Simulation summary

When orthorhombic MoReS<sub>2</sub>Te<sub>2</sub> in Imm2, #44 is calculated with PBE, the E<sub>form</sub> is -0.5 eV per atom.
When Al5InGa2Te3Se5 in Pm is calculated with LDA, the hole effective mass (harmonic mean over directions) is 0.320 mₑ.
When a (110) slab of orthorhombic MnFe<sub>2</sub>Ni<sub>3</sub> in Pmmm, #47 (thickness t = 6.1 Å) is calculated with PBEsol, the WF is 4.9 eV.
When Ti3Co4Al5 in Pm is calculated with SevenNet-0 (machine-learned potential), the mean atomic volume is 14 Å3/atom.
We ran PBE on Cs4Sn3PbF12 in Im-3m and found that its computed energy band gap is 1.6 eV.
We ran PBE on monoclinic Ba<sub>2</sub>Ti<sub>6</sub>O<sub>13</sub> in C2/m, #12 and found that its a-axis lattice constant is 15.07 Å, its b-axis length is 3.975 Å, its unit cell dimension c is 9.180 Å and its angle β between the conventional lattice vectors a and c is 98.08 degrees.
When neutral Sb on the In site in InSb-I (32-atom simulation cell, Sb-rich chemical potentials) is calculated with SevenNet-0 (machine-learned potential), the formation energy is 0.4 eV.
We ran EAM (force field) on CoCuAl2 in Cmmm and found that its mean atomic volume is 16 Å3/atom.
When a (110) slab of orthorhombic Na<sub>2</sub>LiGaAs<sub>2</sub> in Cmce, #64 (thickness t = 4.6 Å) is calculated with PBE0@PBE, the computed minimum direct band gap is 2.397 eV.
We ran MACE-MPA-0 (machine-learned potential) on a (100) slab of tetragonal InBiGaAlSb<sub>4</sub> in I-4, #82 (thickness t = 12.8 Å) and found that its surface energy γ is 0.3 J m-2.
We ran r2SCAN+D3(BJ) on YBr in P-3m1 and found that its near-Fermi-level density of states (DOS, window half-width ≈ 0.4 eV) is 0.982 states/eV per atom.
When monoclinic CaGa<sub>4</sub> in C2/m, #12 is calculated with PBEsol+D3, the near-Fermi-level density of states (DOS, window half-width ≈ 0.4 eV) is 0.236 states/eV per atom.
We ran PET-OMat-S (machine-learned potential) on a (001) slab of orthorhombic PtSn<sub>4</sub> in Ccce, #68 (thickness t = 12.7 Å) and found that its surface energy γ is 0.5 J m-2.
We ran LDA on a 2D slab of orthorhombic GeS (thickness of 3 layers) and found that its CBM depth below vacuum is 3.8 eV. As measured, GeS (Pnma) has an electron affinity of 4.11 eV (photoemission ionisation energy minus band gap).
When t-Te is calculated with MACE-MPA-0 (machine-learned potential) (remark: doubtful: it relaxed to a cell whose proportions differ from the given one's by over 8%), the mean atomic volume is 33 Å3/atom. As measured, Te (P3221) has a volume of 33.77 Å³/atom (diffraction).
When a (010) slab of monoclinic Sn<sub>2</sub>Ge<sub>4</sub>Se<sub>3</sub>Te<sub>3</sub> in Cm, #8 (thickness t = 18.8 Å) is calculated with PBEsol, the computed energy band gap is 0.3 eV.